Calculated properties

revPBE+D3 run on chloropyromorphite (Pb5P3O12Cl) finished: average volume per atom = 15 Å³/atom; vs observed: volume 15.14 Å³/atom (diffraction)
MS2 run on olivine ZnTm2S4 finished: average volume per atom = 23 Å³/atom; vs observed: volume 23.21 Å³/atom (diffraction)
vdW-DF2 run on MnP-type NiSi [Pnma, #62] finished: average volume per atom = 13 Å³/atom; vs observed: volume 12.15 Å³/atom (diffraction)
r²SCANh run on Heusler GaHfPd2 finished: average volume per atom = 16 Å³/atom
r²SCAN0 run on 3C-AlN finished: average volume per atom = 10 Å³/atom; vs observed: AlN (P63mc): volume 10.43 Å³/atom (diffraction)
DFT (PBE) run on hexagonal Sn5Ba [P6/mmm, #191] finished: average volume per atom = 31 Å³/atom
optB88-vdW run on C14 Os2Sc finished: average volume per atom = 17 Å³/atom
r²SCAN0 run on orthorhombic NiLuSi3 [Cmmm, #65] finished: average volume per atom = 15 Å³/atom
PBEsol, at 300 K with vibrations, on the crystal relaxed again in that run on hexagonal Ca5P3O12F [P63/m, #176] finished: average volume per atom = 13 Å³/atom; vs observed: volume 12.47 Å³/atom (diffraction)
BEEF-vdW run on monoclinic Ta2K3AsSe11 [Cc, #9] finished: average volume per atom = 30 Å³/atom; vs observed: volume 27.78 Å³/atom (diffraction)
HSE06 hybrid DFT run on tetragonal MgH2 finished: average volume per atom = 10 Å³/atom; vs observed: volume 10.27 Å³/atom (diffraction)
HSEsol run on 3R-AlCuO2 finished: average volume per atom = 10 Å³/atom; vs observed: volume 10.04 Å³/atom (diffraction)
r²SCAN0 run on tetragonal AlLiO2 [P41212, #92] finished: average volume per atom = 10 Å³/atom; vs observed: volume 10.43 Å³/atom (345 K, diffraction)
r2SCAN meta-GGA run on tetragonal SnZnCu2S4 [I-4, #82] finished: average volume per atom = 20 Å³/atom; vs observed: volume 20.02 Å³/atom (293 K, diffraction)
rVV10 run on monoclinic Ba6SbB3S12 [P21/c, #14] finished: average volume per atom = 26 Å³/atom; vs observed: volume 25.59 Å³/atom (293 K, diffraction)
HSE06+D3 run on InP finished: average volume per atom = 25 Å³/atom; vs observed: volume 25.03 Å³/atom (diffraction)